Within rVV10, PtTiS3Se (P3m1, No. 156) (remark: without LO-TO splitting) is found to have a highest phonon wavenumber at q = 0 (without LO–TO splitting) of 327 cm⁻¹.
Within SevenNet-0 (machine-learned potential), Cd3Hg2SeTe4 (R3m) (-1.6% biaxial strain in the (10-10) plane) (remark: without LO-TO splitting) is found to have a highest phonon wavenumber at q = 0 (without LO–TO splitting) of 149 cm⁻¹.
CdZnS2 (P3m1) (-1% biaxial strain in the (0001) plane) was studied in GGA-PBEsol (remark: without LO-TO splitting), where its highest phonon wavenumber at q = 0 (without LO–TO splitting) equals 330 cm⁻¹.
LaCo2Sn2B (P4/mmm) (on the lattice of LaCo2Ga2B) was studied in PET-OMat-S (machine-learned potential) (remark: without LO-TO splitting), where its highest phonon wavenumber at q = 0 (without LO–TO splitting) equals 514 cm⁻¹.
Within GGA-PBEsol, CsH2I (Pmmn, No. 59) (under biaxial strain of +2.4% in the (001) plane) (remark: without LO-TO splitting) is found to have a highest phonon wavenumber at q = 0 (without LO–TO splitting) of 4066 cm⁻¹.
B3PAsSb (P3m1, No. 156) was studied in PET-MAD-S 1.6 (machine-learned potential) (remark: without LO-TO splitting), where its highest phonon wavenumber at q = 0 (without LO–TO splitting) equals 790 cm⁻¹.
MnCr2Ti (F-43m, No. 216) was studied in r2SCAN meta-GGA (remark: without LO-TO splitting), where its highest phonon wavenumber at q = 0 (without LO–TO splitting) equals 330 cm⁻¹.
Within GGA-PBEsol, IrLa2Ca2 (P4/mmm, No. 123) (remark: without LO-TO splitting) is found to have a highest phonon wavenumber at q = 0 (without LO–TO splitting) of 216 cm⁻¹.
Within GGA-PBEsol, Au2B (Pnnm, No. 58) (cell parameters taken from Pt2B) (remark: without LO-TO splitting) is found to have a highest phonon wavenumber at q = 0 (without LO–TO splitting) of 581 cm⁻¹.
InMo3 (P4/mmm, No. 123) was studied in optB88-vdW (remark: without LO-TO splitting), where its highest phonon wavenumber at q = 0 (without LO–TO splitting) equals 258 cm⁻¹.
Within PET-OMat-S (machine-learned potential), kotulskite (PdTe) (P63/mmc, No. 194) (remark: without LO-TO splitting) is found to have a highest phonon wavenumber at q = 0 (without LO–TO splitting) of 169 cm⁻¹.
CaSrN4 (C2, No. 5) was studied in MACE-MPA-0 (machine-learned potential) (remark: without LO-TO splitting), where its highest phonon wavenumber at q = 0 (without LO–TO splitting) equals 1478 cm⁻¹.
In experiments on HgS (F-43m), the highest zone-centre phonon is 177 cm⁻¹ (film, optical spectra). Within GGA-PBEsol, beta-HgS (under biaxial strain of +1% in the (001) plane) (remark: without LO-TO splitting) is found to have a highest phonon wavenumber at q = 0 (without LO–TO splitting) of 172 cm⁻¹.
Experiment gives unstrained GeSe (gamma, hexagonal layered, P63mc) a highest zone-centre phonon of 269 cm⁻¹ (Raman spectroscopy). GeSe (P3m1, No. 156) (cell parameters taken from GeS) was studied in r2SCAN+rVV10 (remark: doubtful: it relaxed to a cell whose proportions differ from the given one's by over 8%; without LO-TO splitting), where its highest phonon wavenumber at q = 0 (without LO–TO splitting) equals 290 cm⁻¹.
Within GGA-PBEsol, InLa2Te (Cmcm, No. 63) (remark: without LO-TO splitting) is found to have a highest phonon wavenumber at q = 0 (without LO–TO splitting) of 150 cm⁻¹.
Within GGA-PBEsol, BiScKCsSe4 (P2/m, No. 10) (remark: without LO-TO splitting) is found to have a highest phonon wavenumber at q = 0 (without LO–TO splitting) of 229 cm⁻¹.
Within r2SCAN+D3(BJ), TaB2F8 (C2/m) (remark: without LO-TO splitting) is found to have a highest phonon wavenumber at q = 0 (without LO–TO splitting) of 1279 cm⁻¹.
Fe2CoSi (F-43m) (on the lattice of Fe2CoGe) was studied in r2SCAN meta-GGA (remark: without LO-TO splitting), where its highest phonon wavenumber at q = 0 (without LO–TO splitting) equals 303 cm⁻¹.
HfZrSnS6 (R3) (at 0.5 GPa) was studied in HSE06+D3(BJ) (remark: without LO-TO splitting), where its highest phonon wavenumber at q = 0 (without LO–TO splitting) equals 347 cm⁻¹.
CsTlTiCl5Br (Imm2) was studied in GGA-PBEsol (remark: without LO-TO splitting), where its highest phonon wavenumber at q = 0 (without LO–TO splitting) equals 328 cm⁻¹.
ReKCl6 (R-3, No. 148) was studied in GGA-PBEsol (remark: without LO-TO splitting), where its highest phonon wavenumber at q = 0 (without LO–TO splitting) equals 375 cm⁻¹.
ZrZn5 (Cmmm) was studied in HSE06 hybrid DFT (remark: without LO-TO splitting), where its highest phonon wavenumber at q = 0 (without LO–TO splitting) equals 225 cm⁻¹.
ZnNa2KH5 (Immm, No. 71) was studied in GGA-PBEsol (remark: without LO-TO splitting), where its highest phonon wavenumber at q = 0 (without LO–TO splitting) equals 1268 cm⁻¹.
Y3TiRu4 (P4/mmm) was studied in GGA-PBEsol (remark: without LO-TO splitting), where its highest phonon wavenumber at q = 0 (without LO–TO splitting) equals 284 cm⁻¹.
Ca2PdCuP2 (P-6m2) was studied in r2SCAN meta-GGA (remark: without LO-TO splitting), where its highest phonon wavenumber at q = 0 (without LO–TO splitting) equals 340 cm⁻¹.
Within PET-OMat-S+D3(BJ) (machine-learned potential), B4PAsSb2 (R3m, No. 160) (remark: without LO-TO splitting) is found to have a highest phonon wavenumber at q = 0 (without LO–TO splitting) of 761 cm⁻¹.
Measurements on unstrained ZnO (P63mc) find a highest zone-centre phonon of 551.7 cm⁻¹ (single crystal, 10 K, inelastic neutron scattering). Within PBEsol0, B3 ZnO (-1.2% uniaxial deformation along [001]) (remark: without LO-TO splitting) is found to have a highest phonon wavenumber at q = 0 (without LO–TO splitting) of 412 cm⁻¹.
Sn2Pb3S3Se2 (R3m, No. 160) (2 GPa) was studied in r2SCAN meta-GGA (remark: without LO-TO splitting), where its highest phonon wavenumber at q = 0 (without LO–TO splitting) equals 238 cm⁻¹.
B2 AlCo was studied in HSE06 hybrid DFT (remark: without LO-TO splitting), where its highest phonon wavenumber at q = 0 (without LO–TO splitting) equals 341 cm⁻¹.
Within MACE-MPA-0 (machine-learned potential), PbGeTe4 (I422) (+0.5% biaxial strain in the (001) plane) (remark: without LO-TO splitting) is found to have a highest phonon wavenumber at q = 0 (without LO–TO splitting) of 143 cm⁻¹.
CsSbCl6 (R-3, No. 148) (under biaxial strain of +2.4% in the (0001) plane) was studied in r2SCAN meta-GGA (remark: without LO-TO splitting), where its highest phonon wavenumber at q = 0 (without LO–TO splitting) equals 321 cm⁻¹.
Within r2SCAN+D3(BJ), PtSnZrS6 (P3m1, No. 156) (applied [11-20]–[1-100] shear of +1.5%) (remark: without LO-TO splitting) is found to have a highest phonon wavenumber at q = 0 (without LO–TO splitting) of 368 cm⁻¹.